{"formula": "zinc-blende ZnS", "sg": "F-43m", "case": "-2% uniaxial strain along [111]", "xc": "Stillinger-Weber (force field)", "remark": "without LO-TO splitting", "highest-frequency Γ mode without LO–TO splitting [1/cm]": 476, "measured": "unstrained ZnS (F-43m): highest zone-centre phonon = 277 cm⁻¹ (Raman scattering at room temperature)"}
{"formula": "Pt3PdGeSi3", "sg": "Pm, No. 6", "xc": "SevenNet-l3i5 (machine-learned potential)", "volume per atom [Å^3/atom]": 15.8}
{"formula": "ordered Ba0.5Sr0.5Al4", "sg": "Cmmm, No. 65", "xc": "DFT (PBE)", "a [Å]": 6.386, "unit cell dimension b [Å]": 11.29, "cell parameter along the c axis [Å]": 6.384, "density ρ [g cm⁻³]": 3.180, "average nearest-neighbor distance ⟨dNN⟩ [Å]": 2.837, "shortest Sr nearest-neighbour distance [Å]": 3.458}
{"formula": "GeBi2Te4", "case": "atomically thin sheet, uniaxial strain of +1% parallel to the shortest primitive vector", "xc": "PET-OMAD-S (machine-learned potential)", "strain energy per atom [meV per atom]": 0.352, "uniaxial stress (tension positive) [N/m]": 0.501}